Calculated properties

MoHfO4 (Cmmm) / r2SCAN meta-GGA / cell volume per atom 12.0 Å^3/atom
Hg4SiS6 (Cc) / r2SCAN+rVV10 / G 18 GPa / E-modulus 48 GPa
RhSc2Y (Pnma) / r2SCAN meta-GGA / incompressibility 70 GPa
GeIrO4 (Cmmm) / r2SCAN meta-GGA / cell volume per atom 10.1 Å^3/atom
clinoenstatite (MgSiO3) (P21/c) / r2SCAN meta-GGA / G 79 GPa / E-modulus 192 GPa; vs experiment: MgSiO3 (perovskite (GdFeO3 type), Pnma): shear modulus = 184.2 GPa (Hill average); MgSiO3 (phase not stated): Young's modulus = 90 GPa (ceramic)
Al3Ag2Y (P6/mmm) / r2SCAN meta-GGA / calculated band-gap energy 0.00 eV
GdNa3I3Cl3 (R3) / r2SCAN+rVV10 / calculated band-gap energy 2.42 eV
MgCd3Te4 (Amm2), Cu on Cd's site / r2SCAN+rVV10, against HSE06's band edges / acceptor ionisation energy (EA − EV) 0.70 eV / ionisation energy of the defect's deepest level with respect to the closer band edge 0.70 eV / peak emission energy Eem of the defect 1.08 eV / classical barrier for nonradiative carrier capture 2.05 eV
GaHg2CuSe4 (I-4) / r2SCAN+rVV10, harmonic / min ω_opt(Γ) (r2SCAN, < 0 if imaginary) 26 1/cm / highest Γ-point phonon frequency without LO-TO splitting (r2SCAN) 245 1/cm / lowest cell-doubling phonon frequency (r2SCAN, negative if imaginary) 21 1/cm / most negative vibrational frequency with the r2SCAN meta-GGA (0 if all frequencies are real) 0 1/cm / maximum phonon energy ħω_max (r²SCAN) 255 1/cm / average phonon frequency ⟨ω⟩ calculated with r2SCAN 129 1/cm
Tm2V3Ge4 (Pnma), (010) surface / r2SCAN meta-GGA / ΔE_ads of undissociated NH3 at the r²SCAN level -1.21 eV
AlIn2N3(100) (Imm2) / r2SCAN+rVV10 / valence band maximum below the vacuum level 5.35 eV
Zr8C4O3 (C2/m), point defect Ni_i / r2SCAN meta-GGA / binding energy for single-Ni insertion -1.10 eV / relaxation volume of one Ni interstitial 9.9 Å^3 / total magnetic moment of the cell with one extra Ni atom relative to the pristine cell 0.00 μ_B
Cd2MgO3 (Cmc21) / HSE06 hybrid DFT (remark: or more) / min[E_CB2(k) − E_CB1(k)] for k near the CBM (HSE06) 3 eV
Ga12RuTb4 (Im-3m) / r2SCAN meta-GGA / G 51 GPa / E-modulus 128 GPa
Cs3PbCu4S8O32 (P1) / r2SCAN+U / incompressibility 30 GPa
Ga2Mn5Si(100) (I4/mmm) / r2SCAN meta-GGA / surface formation energy 1.55 J/m²
Ba3SrTi4O12 (I4mm) / r2SCAN meta-GGA / density 5.77 g/cm³ / formation energy with respect to competing phases 6 meV atom⁻¹ / E_coh 6.45 eV per atom
Ag2SiSe3 (P21/c) / r2SCAN meta-GGA / net magnetization 0.00 μ_B/atom
Sc5Rh2 (P63/mmc) / r2SCAN meta-GGA / G 19 GPa / E-modulus 54 GPa
AgPt5As (P4/mmm) / r2SCAN meta-GGA / density 16.99 g/cm³ / formation energy with respect to competing phases 46 meV atom⁻¹ / E_coh 4.99 eV per atom / DOS at EF 0.65 per eV per atom
ScBiS3 (Pnma), start: r²SCAN / G₀W₀@r2SCAN / lowest direct r2SCAN+G0W0 bandgap 2.44 eV / offset of the smallest direct gap above the band gap in G0W0 starting from r2SCAN 0.07 eV
Zn5Ir2 (C2/c) / r2SCAN meta-GGA / ΔEf -0.24 eV per atom
SnCa2O4 (Pbam) / r2SCAN+rVV10 / calculated band-gap energy 3.50 eV; vs experiment: band gap = 5.05 eV
rock-salt LaP (Fm-3m) / r2SCAN+rVV10 / cell volume per atom 27.7 Å^3/atom; vs experiment: volume = 27.34 Å³/atom (diffraction)